We ran DFT-HSE06 on InAlPAs [Pmm2] (+0.75% [001] uniaxial strain) and found that its lowest optical phonon at the zone centre (negative if imaginary) is 51.82 cm⁻¹.
We ran DFT-PBEsol on La$_{2}$TaNb$_{3}$Ru$_{4}$ [C222] and found that its lowest optical phonon at the zone centre (negative if imaginary) is 69.79 cm⁻¹.
We ran DFT-PBEsol on Ba$_{3}$MgO [Pm$\bar{3}$m] and found that its lowest optical phonon at the zone centre (negative if imaginary) is 44.54 cm⁻¹.
We ran DFT-r2SCAN on MgScNi [I4mm] and found that its lowest optical phonon at the zone centre (negative if imaginary) is 180.4 cm⁻¹, its resistivity from phonons at 300 K (in the basal plane) is 17.07 μΩ cm, its resistivity from phonons at 300 K (along c) is 17.76 μΩ cm, its electron-phonon coupling constant λ is 0.330 and its electrons' mean free path at 300 K is 8.020 nm.
We ran PET-OMat-S (machine-learned potential) on Zr3Pt2NiGa3 [P-62m] and found that its lowest optical phonon at the zone centre (negative if imaginary) is 102.6 cm⁻¹.
When WPt$_{2}$Ni [I4/mmm] is calculated with HISS, the lowest optical phonon at the zone centre (negative if imaginary) is 113.1 cm⁻¹.
When NiSiS$_{3}$ [C2/m] is calculated with rVV10, the lowest optical phonon at the zone centre (negative if imaginary) is 56.83 cm⁻¹.
When InAl$_{7}$N$_{5}$AsP$_{2}$ [Pm] (-2% [010] uniaxial strain) is calculated with DFT-PBEsol, the lowest optical phonon at the zone centre (negative if imaginary) is 66.23 cm⁻¹.
When Rh$_{2}$CuAl [Fm$\bar{3}$m] is calculated with DFT-r2SCAN, the lowest optical phonon at the zone centre (negative if imaginary) is 185.8 cm⁻¹.
We ran DFT-r2SCAN on MgHfIrAl [F$\bar{4}$3m] (using the MgHfIrGa cell parameters) and found that its lowest optical phonon at the zone centre (negative if imaginary) is 115.5 cm⁻¹.
When GaN ((10$\bar{1}$0) in-plane biaxial strain of +3%, no out-of-plane cell relaxation) is calculated with DFT-r2SCAN, the lowest optical phonon at the zone centre (negative if imaginary) is 142.4 cm⁻¹, the mean electronic relative permittivity is 5.750 and the long-wavelength refractive index (mean over directions) is 2.398. In the lab, unstrained GaN (hexagonal, P63mc) shows a refractive index of 2.4. In the lab, unstrained GaN (wurtzite, P63mc) shows an electronic permittivity of 5.35 (high-frequency).
We ran DFT-r2SCAN on Hg$_{3}$Se$_{2}$Cl$_{2}$ [I2$_{1}$3] and found that its lowest optical phonon at the zone centre (negative if imaginary) is 21.32 cm⁻¹.
When L12 Pt$_{3}$Ag [Pm$\bar{3}$m] ((001) in-plane biaxial strain of +1.6%) is calculated with EAM (force field), the lowest optical phonon at the zone centre (negative if imaginary) is 90.43 cm⁻¹.
When chalcostibite CuSbS2 [Pnma] is calculated with DFT-r2SCAN, the lowest optical phonon at the zone centre (negative if imaginary) is 35.20 cm⁻¹, the mean lattice thermal conductivity at 300 K is 3.210 W/(m K) and the mean lattice thermal conductivity at 300 K with a single isotope of each element is 3.220 W/(m K). Measurements on it find a thermal conductivity of 1.5 W/(m K) (300 K).
We ran Stillinger-Weber (force field) on CdZn$_{4}$SSe$_{4}$ [R3m] and found that its lowest optical phonon at the zone centre (negative if imaginary) is 43.68 cm⁻¹.
When Cd$_{7}$S$_{2}$Se$_{2}$Te$_{3}$ [R3m] is calculated with Stillinger-Weber (force field), the lowest optical phonon at the zone centre (negative if imaginary) is 26.21 cm⁻¹.